Experimentally, TiO2 (P42/mnm) has a shear modulus of 111 GPa (rutile), a Young's modulus of 282 GPa (rutile, polycrystal, 298 K), a C11 of 273 GPa (rutile, single crystal, 293 K), a C12 of 175 GPa (single crystal, 300 K) and a C13 of 149 GPa (rutile, single crystal, 293 K). rutile TiO2 [P4_2/mnm, #136] was studied in PBEsol, where its Hill-averaged shear modulus G_H equals 110.5 GPa, its E_VRH equals 285.6 GPa, its elastic stiffness constant C11 equals 278.0 GPa, its elastic stiffness constant C12 equals 199.1 GPa and its elastic stiffness constant C13 equals 163.3 GPa.
Within PBE, Ba3Sn2O7 [I4/mmm] is found to have a Hill-averaged shear modulus G_H of 61.66 GPa, an E_VRH of 155.5 GPa, an elastic stiffness constant C11 of 198.5 GPa, an elastic stiffness constant C12 of 57.38 GPa and an elastic stiffness constant C13 of 67.54 GPa.
Within PBEsol, cubic PbHfO3 [Pm-3m, #221] (at 5 GPa) is found to have a Hill-averaged shear modulus G_H of 95.78 GPa, an E_VRH of 247.4 GPa, an elastic stiffness constant C12 of 101.8 GPa, an elastic stiffness constant C44 of 72.44 GPa and a polycrystalline Poisson's ratio ν (Hill average) of 0.292.
Within PET-OMAD-S+D3(BJ) (machine-learned potential), ordered AlSb0.25As0.75 [P-43m, #215] is found to have a Hill-averaged shear modulus G_H of 33.98 GPa, an E_VRH of 87.15 GPa, an elastic stiffness constant C11 of 96.34 GPa, an elastic stiffness constant C12 of 51.98 GPa and an elastic stiffness constant C44 of 45.23 GPa.
PdPtSbAs [P3m1, #156] was studied in PET-MAD-S 1.6 (machine-learned potential), where its Hill-averaged shear modulus G_H equals 23.37 GPa, its E_VRH equals 65.48 GPa, its elastic stiffness constant C11 equals 151.4 GPa, its elastic stiffness constant C12 equals 89.81 GPa, its elastic stiffness constant C13 equals 86.45 GPa and its elastic stiffness constant C33 equals 162.4 GPa.
Within optB88-vdW, InGa2SbAs2 [P3m1] is found to have a Hill-averaged shear modulus G_H of 27.98 GPa, an E_VRH of 70.90 GPa, an elastic stiffness constant C11 of 91.60 GPa, an elastic stiffness constant C12 of 32.78 GPa, an elastic stiffness constant C13 of 25.87 GPa and an elastic stiffness constant C33 of 104.1 GPa.
Within PET-MAD-S 1.6 (machine-learned potential), TaNbVN3 [P-6m2] (P-6m2 order with 14% unlike pairs) is found to have a Hill-averaged shear modulus G_H of 228.8 GPa, an E_VRH of 543.0 GPa, a highest Γ-point phonon frequency of the simulation cell of 750.0 cm^-1, a total energy with respect to the P3m1-ordered phase of -1.183 meV per atom, a polycrystalline Poisson's ratio ν (Hill average) of 0.186 and a longitudinal sound speed in the polycrystalline material of 7.697 km s⁻¹.
NiCuAl2 [P4/mmm] was studied in PET-OMat-S (machine-learned potential), where its Hill-averaged shear modulus G_H equals 55.81 GPa, its E_VRH equals 147.4 GPa, its elastic stiffness constant C11 equals 170.0 GPa, its elastic stiffness constant C12 equals 123.2 GPa, its elastic stiffness constant C13 equals 121.0 GPa and its elastic stiffness constant C33 equals 163.5 GPa.
Within PET-OMat-S (machine-learned potential), FeCoPd2 intermetallic [Cmmm, #65] is found to have a Hill-averaged shear modulus G_H of 75.44 GPa, an E_VRH of 189.8 GPa, a polycrystalline Poisson's ratio ν (Hill average) of 0.258, a longitudinal sound speed in the polycrystalline material of 4.801 km s⁻¹, an aggregate shear-wave velocity V_S of 2.742 km s⁻¹ and a Θ_D (elastic) of 380.5 K.
Within r2SCAN, ordered CdSe0.5Te0.5 [P3m1, #156] is found to have a Hill-averaged shear modulus G_H of 14.11 GPa, an E_VRH of 38.30 GPa, an elastic stiffness constant C11 of 65.09 GPa, an elastic stiffness constant C12 of 37.63 GPa and an elastic stiffness constant C13 of 30.83 GPa.
Na6SbBi [P-6m2, #187] was studied in PBEsol, where its Hill-averaged shear modulus G_H equals 11.97 GPa, its E_VRH equals 29.74 GPa, its elastic stiffness constant C11 equals 41.09 GPa, its elastic stiffness constant C12 equals 14.96 GPa, its elastic stiffness constant C13 equals 4.10 GPa and its elastic stiffness constant C33 equals 45.25 GPa.
Y2ScGaN4 [P2/m] was studied in r2SCAN, where its Hill-averaged shear modulus G_H equals 99.92 GPa, its E_VRH equals 253.0 GPa, its polycrystalline Poisson's ratio ν (Hill average) equals 0.266, its longitudinal sound speed in the polycrystalline material equals 7.399 km s⁻¹ and its aggregate shear-wave velocity V_S equals 4.177 km s⁻¹.